DFT results

Formula & Symmetry & Case & expt. & Functional & Energy of formation [eV per atom] \\
\hline
Mg$_3$Mn$_2$VO$_6$ & C2/m, #12 & - & - & PBE+U & -2.48 \\
OsGa & Pm-3m & no spin & - & GGA-PBE & 0.12 \\
Ag2NiF4 & I4/mmm & - & - & r²SCAN+rVV10 & -1.61 \\
Bi$_5$Se$_2$S$_3$I$_5$ & Cm, #8 & - & BiS0.6Se0.4I (alloy, Pnma): formation enthalpy = -111.6 kJ/mol (298 K, EMF of concentration cells) & r²SCAN+D4 & -0.44 \\
Al$_{17}$Mo$_4$S$_{32}$ & P$\bar{4}$m2, #115 & - & - & r2SCAN meta-GGA & -1.20 \\
CuMo$_2$Br$_3$Cl$_4$ & P2$_1$/m, #11 & - & - & r2SCAN meta-GGA & -0.90 \\
Sc$_2$ZrSi$_2$ & Pmc2$_1$, #26 & nonmagnetic calculation & - & r2SCAN meta-GGA & -0.81 \\
CsNa$_2$Au$_3$As$_2$ & R$\bar{3}$m, #166 & - & - & r²SCAN+rVV10 & -0.48 \\
Ba$_2$Hg & I4/mmm, #139 & - & - & r²SCAN+rVV10 & -0.44 \\
Ba$_2$CuO$_2$Br$_2$ & P2$_1$/m, #11 & - & - & r²SCAN+rVV10 & -2.15 \\
LiScZrO$_4$ & Pmc2$_1$, #26 & - & - & r2SCAN meta-GGA & -3.42 \\
CdAlCl$_4$ & P$\bar{3}$, #147 & - & - & r²SCAN+rVV10 & -1.58 \\
Sc$_7$Ti$_3$Ge$_2$Si$_8$ & Pm, #6 & - & - & GGA-PBE & -0.79 \\
Na2ZnCl4 & Fd-3m & - & - & r2SCAN meta-GGA & -1.79 \\
Ca2LuI6 & P2/m & - & - & r²SCAN+rVV10 & -1.63 \\
Li$_2$Co$_2$GeO$_5$ & P$\bar{1}$, #2 & - & - & r²SCAN+U & -1.80 \\